DFT results

Within HSE, ordered Sc$_{0.625}$Ga$_{0.375}$N (No. 10) is found to have a lattice constant a of 5.354 Å, a lattice constant b of 6.247 Å, a lattice constant c of 5.413 Å, a density of 5.321 g/cm³, a mean distance to the nearest neighbour of 2.179 Å and a β of the conventional cell of 109.8 °.
Within HSE, Ga$_{2}$MgSSe$_{3}$ (No. 1) (+1% uniaxial strain along [001]) is found to have a lattice constant a of 5.665 Å, a lattice constant b of 5.733 Å, a lattice constant c of 6.731 Å, a density of 4.108 g/cm³, a mean distance to the nearest neighbour of 2.373 Å and a longest distance from Ga to its first shell of neighbours of 2.423 Å.
ordered Hf$_{2.5}$Zr$_{1.5}$PtCu (No. 8) was studied in r²SCAN, where its lattice constant a equals 9.115 Å, its lattice constant b equals 9.125 Å, its lattice constant c equals 5.995 Å, its density equals 12.12 g/cm³, its mean distance to the nearest neighbour equals 2.837 Å and its β of the conventional cell equals 112.4 °.
Within r²SCAN, Al$_{3}$In$_{4}$P$_{4}$Sb$_{3}$ (No. 160) is found to have a lattice constant a of 4.250 Å, a lattice constant c of 73.02 Å, a density of 4.490 g/cm³ and a mean distance to the nearest neighbour of 2.524 Å.
Within rVV10, C$_{11}$H$_{20}$N$_{2}$O$_{3}$ (No. 1) is found to have a lattice constant a of 5.895 Å, a lattice constant b of 6.948 Å, a lattice constant c of 7.646 Å, a density of 1.288 g/cm³ and a mean distance to the nearest neighbour of 1.136 Å. As measured, C11H20N2O3 (P1) has a = 6.006, b = 6.878, c = 7.972 Å (single crystal, 298 K, single-crystal X-ray diffraction, on the paper's own axes).
Within r²SCAN, Al$_{4}$GaRhSc (No. 123) is found to have a lattice constant a of 4.185 Å, a lattice constant c of 6.695 Å, a density of 4.609 g/cm³ and a mean distance to the nearest neighbour of 2.606 Å.
Within HSE, stannite ZnCu$_{2}$SiTe$_{4}$ (-3% uniaxial strain along [110]) is found to have a lattice constant a of 5.905 Å, a lattice constant c of 12.19 Å, a density of 5.713 g/cm³, a mean distance to the nearest neighbour of 2.558 Å, a shortest distance from Si to its first shell of neighbours of 2.530 Å and a longest distance from Si to its first shell of neighbours of 2.541 Å. In experiments on unstrained ZnCu2SiTe4 (stannite, I-42m), the density is 5.77 g/cm³ (300 K, X-ray). In experiments on unstrained ZnCu2SiTe4 (tetragonal, I-42m), a = 5.972 Å.
Within GGA-PBEsol, Ni$_{6}$CrW (No. 25) is found to have a lattice constant a of 4.107 Å, a lattice constant b of 4.947 Å, a lattice constant c of 4.349 Å, a density of 11.05 g/cm³, a mean distance to the nearest neighbour of 2.445 Å and a shortest distance from Cr to its first shell of neighbours of 2.468 Å.
Within GGA-PBEsol, PrTeCl (No. 129) is found to have a lattice constant a of 4.398 Å, a lattice constant c of 8.120 Å, a density of 6.426 g/cm³ and a mean distance to the nearest neighbour of 3.028 Å.
rhombohedral Al$_{4}$C$_{3}$ was studied in HSE, where its lattice constant a equals 3.331 Å, its lattice constant c equals 24.94 Å, its density equals 2.993 g/cm³, its mean distance to the nearest neighbour equals 1.960 Å, its shortest distance from C to its first shell of neighbours equals 1.913 Å and its longest distance from C to its first shell of neighbours equals 2.165 Å. Experiment gives it a = 3.32, c = 24.95 Å (D7_1) and a density of 2.95 g/cm³ (D71).
Mg5BeNiO8 (Immm) was studied in HSE, where its lattice constant a equals 5.648 Å, its lattice constant b equals 5.841 Å, its lattice constant c equals 8.288 Å, its density equals 3.853 g/cm³ and its mean distance to the nearest neighbour equals 1.947 Å.
Within r2SCAN+D3(BJ), CH$_{3}$Cl$_{3}$Sn (No. 62) (at 2 GPa) is found to have a lattice constant a of 6.083 Å, a lattice constant b of 9.008 Å, a lattice constant c of 9.775 Å, a density of 2.978 g/cm³, a mean distance to the nearest neighbour of 1.683 Å and a shortest distance from C to its first shell of neighbours of 1.083 Å. In experiments on CH3Cl3Sn (Pnma), a = 6.411, b = 9.564, c = 10.637 Å (293 K, diffraction, on the paper's own axes).
kyanite (Al2SiO5) (P-1) (+3% uniaxial strain along [010]) was studied in HSE, where its lattice constant a equals 5.567 Å, its lattice constant b equals 7.339 Å, its lattice constant c equals 7.821 Å, its density equals 3.601 g/cm³, its mean distance to the nearest neighbour equals 1.717 Å and its shortest distance from Al to its first shell of neighbours equals 1.815 Å. Experimentally, Al2SiO5 (P-1) has a = 7.126, b = 7.852, c = 5.572 Å (single crystal, single-crystal X-ray diffraction, on the paper's own axes). Experimentally, unstrained Al2SiO5 (kyanite, P-1) has a density of 3.675 g/cm³ (X-ray density).
In3TeSeS2 (P-1) (P-1 order with 80% unlike pairs) was studied in r²SCAN, where its lattice constant a equals 6.816 Å, its lattice constant b equals 7.893 Å, its lattice constant c equals 7.980 Å, its density equals 5.761 g/cm³ and its mean distance to the nearest neighbour equals 2.717 Å.
Within r²SCAN, Pd$_{4}$Au (No. 139) is found to have a lattice constant a of 2.790 Å, a lattice constant c of 19.82 Å, a density of 13.40 g/cm³, a mean distance to the nearest neighbour of 2.767 Å and a shortest distance from Au to another atom of 2.790 Å.
Pd$_{11}$Zr$_{9}$ (No. 87) (at 4 GPa) was studied in r²SCAN, where its lattice constant a equals 10.30 Å, its lattice constant c equals 6.764 Å, its density equals 9.209 g/cm³, its mean distance to the nearest neighbour equals 2.752 Å, its shortest distance from Pd to its first shell of neighbours equals 2.719 Å and its longest distance from Pd to its first shell of neighbours equals 3.382 Å. Experimentally, Pd11Zr9 (I4/m) at ambient pressure has a = 10.31, c = 6.94 Å.
Within r²SCAN, TiLi$_{2}$Na$_{2}$S$_{2}$O$_{2}$ (No. 12) (at 4 GPa) is found to have a lattice constant a of 11.46 Å, a lattice constant b of 3.219 Å, a lattice constant c of 7.798 Å, a density of 2.903 g/cm³, a mean distance to the nearest neighbour of 2.082 Å and a shortest distance from O to its first shell of neighbours of 1.833 Å.
Within r²SCAN, FeCuC5N6O (I4mm) is found to have a lattice constant a of 7.085 Å, a lattice constant c of 10.89 Å, a density of 1.697 g/cm³ and a mean distance to the nearest neighbour of 1.250 Å.
Within r²SCAN, AgRh$_{2}$Ge (No. 225) is found to have a lattice constant a of 6.145 Å, a density of 11.06 g/cm³ and a mean distance to the nearest neighbour of 2.661 Å.
Within GGA-PBEsol, Fe$_{5}$Mn$_{2}$Ti (No. 139) (at 2.5 GPa) (remark: doubtful) is found to have a lattice constant a of 3.457 Å, a lattice constant c of 14.44 Å, a density of 8.407 g/cm³, a mean distance to the nearest neighbour of 2.398 Å, a shortest distance from Ti to its first shell of neighbours of 2.445 Å and a longest distance from Ti to its first shell of neighbours of 2.590 Å.
Al$_{3}$In$_{4}$NAs$_{6}$ (No. 160) (+3% biaxial strain in the (0001) plane) was studied in r²SCAN, where its lattice constant a equals 4.199 Å, its lattice constant c equals 69.10 Å, its density equals 4.740 g/cm³, its mean distance to the nearest neighbour equals 2.457 Å, its shortest distance from As to its first shell of neighbours equals 2.440 Å and its longest distance from As to its first shell of neighbours equals 2.657 Å.
Within GGA-PBEsol, InPtU (No. 189) is found to have a lattice constant a of 7.259 Å, a lattice constant c of 4.128 Å, a density of 14.49 g/cm³, a mean distance to the nearest neighbour of 2.836 Å, a shortest distance from U to its first shell of neighbours of 3.000 Å and a longest distance from U to its first shell of neighbours of 3.357 Å. In experiments on it, a = 7.405 Å (Fe2P type).
Within GGA-PBEsol, Rh$_{2}$CrTe$_{4}$ (No. 12) (-3% biaxial strain in the (100) plane) is found to have a lattice constant a of 12.95 Å, a lattice constant b of 3.895 Å, a lattice constant c of 6.762 Å, a density of 8.655 g/cm³, a mean distance to the nearest neighbour of 2.624 Å and a shortest distance from Rh to its first shell of neighbours of 2.602 Å.
ordered Ba$_{0.8}$Ca$_{0.2}$Te (No. 166) (+1.5% biaxial strain in the (0001) plane) was studied in HSE, where its lattice constant a equals 4.957 Å, its lattice constant c equals 59.07 Å, its density equals 4.864 g/cm³, its mean distance to the nearest neighbour equals 3.456 Å, its shortest distance from Ba to its first shell of neighbours equals 3.515 Å and its longest distance from Ba to its first shell of neighbours equals 3.516 Å.